## β-quartz SiO$_{2}$, -0.8% biaxial strain in the (0001) plane
HSE06+D3(BJ) results
calculated band gap: 7.50 eV
observed: unstrained SiO2 (amorphous, fused silica): band gap = 8.9 eV

## KLuS$_{2}$ in R$\bar{3}$m, +3% biaxial strain in the (10-10) plane
HSE06@PBE results
calculated band gap: 3.32 eV
observed: KLuS2 (R-3m): optical gap = 4.03 eV (at room temperature, by photoluminescence excitation, on Eu-doped single-crystalline platelets)

## TiNbRu$_{2}$ in P4/mmm, +2% biaxial strain in the (001) plane
GGA-PBE results
calculated band gap: 0.00 eV

## defect chalcopyrite CdGa$_{2}$Se$_{4}$, +3% biaxial strain in the (001) plane
r2SCAN meta-GGA results
calculated band gap: 1.82 eV
observed: unstrained CdGa2Se4 (I-4): band gap = 2.43 eV (single crystal, photoelectric measurements)

## WTe$_{2}$ in R3m
PBE0@PBE results
calculated band gap: 1.90 eV
observed: WTe2 (1T'): band gap = 0.06 eV (monolayer, film, epitaxial, approximate, spin-orbit gap, STS and ARPES)

## HfTiSi$_{2}$C$_{4}$ in P3m1, +1.5% biaxial strain in the (0001) plane
GGA-PBE results
calculated band gap: 1.07 eV

## Zn2SeTe in P-4m2, +0.5% biaxial strain in the (100) plane
PBE0 results
calculated band gap: 2.59 eV
observed: unstrained ZnSe0.5Te0.5 (alloy, F-43m): band gap = 2.12 eV

## AsPN$_{2}$Cl$_{4}$ in Cm, +1.5% uniaxial strain along [010]
HSE06@PBE results
calculated band gap: 4.32 eV

## FeCo$_{3}$ in Cmmm, +2.25% uniaxial strain along [001], other dimensions held
GGA-PBEsol results
calculated band gap: 0.00 eV

## GaAlN$_{2}$ in I$\bar{4}$2d
DFT-LDA results
calculated band gap: 2.94 eV

## GaAl2N3 in C222, at 5 GPa
HSE06@PBE results
calculated band gap: 4.64 eV
observed: GaAl2N3 (alloy, P63mc): band gap = 4.87 eV (film, optical transmittance and reflectance)

## B$_{5}$AlSb$_{6}$ in Cm
GGA-PBEsol results
remark: doubtful: the gap is so narrow that the bands may be crossed or inverted
calculated band gap: 0.08 eV

## In2PCl in P-6m2
PBEsol0 results
calculated band gap: 1.71 eV

## NaLiTa$_{2}$O$_{6}$ in R3
GW (G0W0@PBE) results
calculated band gap: 4.79 eV

## GeSi$_{2}$O$_{6}$ in C222, at 6 GPa
PBE0@PBE results
calculated band gap: 7.55 eV

## Sn$_{2}$Si$_{3}$Ge$_{5}$ in R3m, -4.5% uniaxial strain along [1-100], other dimensions held
RPBE results
calculated band gap: 0.00 eV